Computed values

Formula & Symmetry & Case & Theory & Atomic volume [A^3/atom] & experiment \\
\hline
CaPb3 & Pm-3m & - & PBE+D3(BJ) & 29.1 & volume 29.25 Å³/atom (diffraction) \\
Pt$_4$TeS$_3$ & #121 & - & GGA-PBEsol & 20.2 & - \\
B2 ScRu & Pm-3m & - & r²SCAN & 16.3 & volume 16.43 Å³/atom (diffraction) \\
RuP$_2$ & #71 & - & MACE-MPA-0 (machine-learned potential) & 15.0 & RuP2 (Pnnm): volume 14.42 Å³/atom (diffraction) \\
α-GeTe & R3m & - & r²SCAN & 27.9 & GeTe (Fm-3m): volume 27.16 Å³/atom (diffraction) \\
B2 TiRu & Pm-3m & - & AM05 & 14.1 & volume 14.47 Å³/atom (diffraction) \\
CsCl-type PdCu & - & biaxial ε$_∥$ = -1.5%, (110) plane & GGA-PBE & 13.4 & unstrained PdCu (Pm-3m): volume 13.34 Å³/atom (diffraction) \\
ScGa2AlN4 & Cmmm & - & GGA-PBEsol & 9.6 & - \\